Calculations on B2 TiRu (Pm-3m) with PET-MAD-S 1.6 (machine-learned potential) yield a formation energy from the elements of -0.85 eV/atom. Measurements on it find a formation enthalpy of -154 kJ/mol (by calorimetry).

With DFT (PBE), we obtain for Ta3NbN4 (C2) (remark: doubtful) an average electron effective mass of 0.47 m0.

With r2SCAN meta-GGA, we obtain for NiIrSi2 (Pmn21) a N(E) within ~0.2 eV of EF of 0.156 states/eV per atom.

Calculations on In2Al2P3As (Cm) (+0.5% biaxial strain in the (001) plane, indexed on the ordered cell) with DFT (PBEsol) yield a calculated largest eigenvalue gap in the neighborhood of the Fermi level of 1.391 eV and a calculated energy gap between occupied and unoccupied states of 1.391 eV.

Calculations on HgZnO2(110) (Cmmm) (6.1 Å thin film) with PBE+D4 yield an ionization potential (IP) of 5.53 eV.

With HSE06+D3(BJ), we obtain for Na3As-type Li3P (with +2% equibiaxial strain applied parallel to (0001)) a calculated largest eigenvalue gap in the neighborhood of the Fermi level of 1.423 eV and a calculated energy gap between occupied and unoccupied states of 1.423 eV.

With optB88-vdW, we obtain for a neutral C vacancy (site 5 of 6) in Ti2Ta2NbVC6 (Amm2) (24-atom cell) a N(E) within ~0.4 eV of EF of 0.409 states/eV per atom.

Calculations on a sheet of Hf2Se3S (Cm) (1 layer) with PBE0@PBE yield a calculated direct band gap of 2.103 eV. Experimentally, bulk Hf2Se3S (alloy, P-3m1) has a band gap of 1.35 eV (300 K, optical absorption edge).

With HSE06@PBE, we obtain for BaCO3(11-20) (R3m) (5.4 Å thin film) an E_vac − E_CBM of 1.07 eV.

With DFT (PBE), we obtain for Pt3AuBi2Sn2 (P3m1) an atomic volume of 23.1 A^3/atom.

Calculations on the (11-20) surface of Al2O3 (R-3) (9.6 Å film) with DFT (PBE) yield an E_vac − E_CBM of 3.53 eV. When Al2O3 (phase not stated) is measured, the electron affinity is 1.92 eV.

With r2SCAN meta-GGA, we obtain for C substituting for N (site 1 of 2) in TaNbN (P31m) (1 in 9) a N(E) within ~0.4 eV of EF of 0.341 states/eV per atom.

Calculations on the point defect Al(Ga) in Li2AuGa (F-43m) (substitution level 1/8) with MACE-MPA-0 (machine-learned potential) yield a substitution energy E_sub of 0.05 eV.

Calculations on Ca4CTeI2(010) (C2/m) (10.4 Å thin film) with DFT (PBE) yield an average nearest-neighbor distance of 2.693 angstrom, a film thickness (nucleus to nucleus) of 8.838 angstrom and a shortest interatomic distance of 2.196 angstrom.

With PET-OMat-S (machine-learned potential), we obtain for ZrWN2 (P-6) an elastic stiffness c44 of 154.2 GPa, a maximum zone-centre phonon frequency ω_max of the modelled cell of 651.8 cm⁻¹, a polycrystalline Poisson's ratio ν (Hill average) of 0.277, a longitudinal acoustic velocity (polycrystalline average) of 6.652 km s⁻¹, a polycrystalline transverse sound velocity of 3.696 km s⁻¹ and a θD^el of 535.6 K.

With DFT (PBEsol), we obtain for NaCoF4 (Cmmm) (remark: doubtful) a hole effective mass (harmonic mean over directions) of 7.094 m0, a Voigt–Reuss–Hill shear modulus of 21.59 GPa, a Young's modulus (Voigt–Reuss–Hill average) of 57.17 GPa, a polycrystalline Poisson's ratio ν (Hill average) of 0.324, a longitudinal acoustic velocity (polycrystalline average) of 4.931 km s⁻¹ and a polycrystalline transverse sound velocity of 2.514 km s⁻¹.